Within HSE06, AuCaCoGe₂ in F222, No. 22 is found to have a calculated band gap Eg of 0.0 eV. Within PBEsol, CLiSc in F4̄3m, No. 216 (+2% uniaxial strain along [111]) is found to have a calculated band gap Eg of 0.9 eV. 3R-molybdenum diselenide in R3m, No. 160 (+1.5% uniaxial strain along [1-100], other dimensions held) was studied in DD-RSH-CAM, where its calculated band gap Eg equals 1.4 eV. Experimentally, MoSe2 (R3m) has an optical gap of 1.54 eV (nanostructure, 1 layer, photoluminescence). Si₃Sn in Pmmn, No. 59 (-1.5% uniaxial strain along [010]) was studied in mBJ, where its calculated band gap Eg equals 0.9 eV.